Calculations on Ba2ZrSnO6 (#225) with DFT-PBEsol yield a theoretical band gap of 4.13 eV. In the lab, BaZr0.5Sn0.5O3 (alloy, Pm-3m) shows a band gap of 4.2 eV (UV-vis diffuse reflectance at room temperature).
With DFT-PBEsol, we obtain for rocksalt AlP a bulk modulus of 109 GPa. When AlP (F-43m) is measured, the bulk modulus is 95 GPa.
With DFT (r2SCAN), we obtain for Ta6NbC7 (#71) a lattice constant a of 3.154 Å, a lattice constant b of 4.469 Å, a lattice constant c of 22.10 Å, a density of 13.46 g/cm³, a mean distance to the nearest neighbour of 2.226 Å and a shortest distance from Ta to its first shell of neighbours of 2.218 Å.
With DFT-PBE, we obtain for SiSn (#225) (biaxial ε_∥ = -0.75%, (001) plane) a density of states within about 0.2 eV of the Fermi level of 0.537 states/eV per atom, a mean Fermi velocity of 12.65 10⁵ m/s, an energy relative to the unstrained cell of 1.637 meV/atom and a mean in-plane stress, positive in tension of -1.534 GPa.
With r2SCAN+rVV10, we obtain for Ta2O5 (#65) (biaxial ε_∥ = +1%, (100) plane) a theoretical smallest direct gap of 3.224 eV. Experimentally, unstrained Ta2O5 (Amm2) has a band gap of 4.0 eV (powder, diffuse reflectance).
Calculations on Zr3SiO8 (#25) with DFT-PBEsol (remark: doubtful) yield a hole mass (harmonic mean over directions) of 1.426 m_e.
Calculations on wurtzite ZnO (#186) with vdW-DF-C09 yield a lowest optical phonon at the zone centre (negative if imaginary) of 52.20 cm⁻¹.
Calculations on In4SbAs3 (#215) with PBEsol+D3(BJ) yield a volume of 28.9 Å³/atom.
With AM05, we obtain for InGaS2 (P-6m2) a hole mass (harmonic mean over directions) of 0.337 m_e.
Calculations on 3C-Ag with DFT-PBEsol yield a bulk modulus of 116 GPa. In the lab, Ag (Fm-3m) shows a bulk modulus of 100 GPa (approximate value).
Calculations on 2H delafossite CuInO2 with DFT-PBEsol (remark: doubtful) yield a hole mass (harmonic mean over directions) of 2.658 m_e.
Calculations on NaNbO3 (R3m) (+3.6% biaxial strain in the (11-20) plane, other dimensions held) with DFT (LDA) yield a theoretical band gap of 2.66 eV. As measured, unstrained NaNbO3 (Pbcm) has a band gap of 3.78 eV (295 K, spectroscopic ellipsometry).
Calculations on Al2GaN3 (#156) with AM05 yield a mean electron effective mass of 0.29 m_e.
Calculations on TiZr2O6 (P-3m1) with MACE-MPA-0 (machine-learned potential) yield a formation energy of -3.27 eV/atom.
Calculations on Zn2GeSiN4 (#4) ([001]–[010] shear strain: +4.5%) with DFT-PBE (remark: doubtful) yield a hole mass (harmonic mean over directions) of 0.753 m_e.
With DFT (r2SCAN), we obtain for CaCu5-type LaCo5 (P6/mmm) (at 12 GPa) a volume of 13.5 Å³/atom. In experiments on LaCo5 (P6/mmm) at ambient pressure, the volume is 14.96 Å³/atom (diffraction).
With PW91, we obtain for HfZr3O8 (#115) (biaxial ε_∥ = +1.6%, (001) plane) a mean electron effective mass of 0.84 m_e.
Calculations on fcc Cu with DFT (LDA) yield a density of states within about 0.2 eV of the Fermi level of 0.286 states/eV per atom and a mean Fermi velocity of 11.29 10⁵ m/s.
With DFT (r2SCAN), we obtain for CoNi3Si8 (#65) a density of states within about 0.4 eV of the Fermi level of 0.179 states/eV per atom.
With DFT-PBE, we obtain for TiGeO4 (#65) (remark: without LO-TO splitting) a highest zone-center phonon frequency of 772 cm-1.
Calculations on Sr2TiOsS6 (#87) with MACE-MPA-0 (machine-learned potential) yield a formation energy of -1.11 eV/atom.
Calculations on Mn3Al (I4/mmm) with DFT-PBEsol yield a volume of 12.0 Å³/atom.
Calculations on PtMoS2Te2 (#156) with hybrid DFT (HSE06) yield a theoretical band gap of 0.00 eV.
With SCAN, we obtain for Pb3HfTi2O9 (#65) (remark: doubtful) a mean electron effective mass of 0.79 m_e.
Calculations on SbTaCl8 (#3) with PBE+D3(BJ) yield a volume of 28.6 Å³/atom.
Calculations on CsCl-type RbCl (biaxial ε_∥ = +2%, (111) plane) with hybrid DFT (HSE06) yield a theoretical band gap of 5.98 eV. In the lab, unstrained RbCl (rocksalt, Fm-3m) shows a band gap of 8.2 eV (80 K, direct, Γ15(3/2)-Γ1 interband threshold, optical absorption).
Calculations on Ge7Sn3 (#44) with SevenNet-l3i5 (machine-learned potential) (remark: without LO-TO splitting) yield a highest zone-center phonon frequency of 224 cm-1.
With DFT-PBE, we obtain for Be3Cu (#12) (biaxial ε_∥ = -3%, (010) plane) a density of states within about 0.2 eV of the Fermi level of 0.150 states/eV per atom.
Calculations on LaYIn2O6 (#156) with DFT (r2SCAN) yield a volume of 13.6 Å³/atom.
Calculations on BaSnF6 (#148) (biaxial ε_∥ = -0.75%, (0001) plane) with DFT-PBE yield a volume of 15.7 Å³/atom.
With DFT-PBEsol, we obtain for HfSi3O8 (R3m) a theoretical smallest direct gap of 4.605 eV.
With DFT (LDA), we obtain for InGa3O6 (#146) a mean electron effective mass of 0.20 m_e.